Calculated properties

- orthorhombic AlSc<sub>2</sub>Si<sub>2</sub> (Immm): DFT-PBEsol density of states within about 0.2 eV of the Fermi level 0.492 states/eV per atom, shear modulus (Hill average) 70.64 GPa, Young's modulus (Hill average) 173.6 GPa, Poisson's ratio (Hill average) 0.229, longitudinal speed of sound in a polycrystal 7.743 km/s, transverse speed of sound in a polycrystal 4.593 km/s
- FeCoPd6 (P4/mmm), -1.5% biaxial strain in the (001) plane: DFT-HSE06 density of states within about 0.2 eV of the Fermi level 0.452 states/eV per atom, spin polarisation near the Fermi level -54.80 %, largest spin moment on one atom 3.799 μB
- MnBi₂AlO₆ (#146): BEEF-vdW density of states within about 0.2 eV of the Fermi level 0.319 states/eV per atom, spin polarisation near the Fermi level 100 %, largest spin moment on one atom 3.668 μB
- cubic BiInHf<sub>6</sub> (Pm-3), on the lattice of Ti6InBi: DFT-PBEsol density of states within about 0.2 eV of the Fermi level 1.058 states/eV per atom, shear modulus (Hill average) 71.95 GPa, Young's modulus (Hill average) 195.8 GPa, elastic constant C11 418.0 GPa, elastic constant C12 141.5 GPa, elastic constant C44 44.99 GPa
- Hf4Co2NiPt (Pm), at 5 GPa: OFR2 density of states within about 0.2 eV of the Fermi level 0.687 states/eV per atom
- tetragonal barium manganese arsenide (I4/mmm): DFT (LDA) density of states within about 0.2 eV of the Fermi level 0.366 states/eV per atom, largest spin moment on one atom 2.982 μB; vs experiment: ordered moment = 3.88 μB (tetragonal ThCr2Si2-type, for Mn, 10 K, neutron powder diffraction)
- Ta3Zr2Fe2 (C2/m), -2.4% biaxial strain in the (001) plane: DFT-HSE06 density of states within about 0.2 eV of the Fermi level 0.511 states/eV per atom, energy relative to the unstrained cell 17.24 meV/atom, mean in-plane stress, positive in tension -6.912 GPa
- trigonal Cu<sub>5</sub>NiRh<sub>4</sub> (P3m1): HISS density of states within about 0.2 eV of the Fermi level 0.279 states/eV per atom, spin polarisation near the Fermi level -11.09 %, largest spin moment on one atom 1.422 μB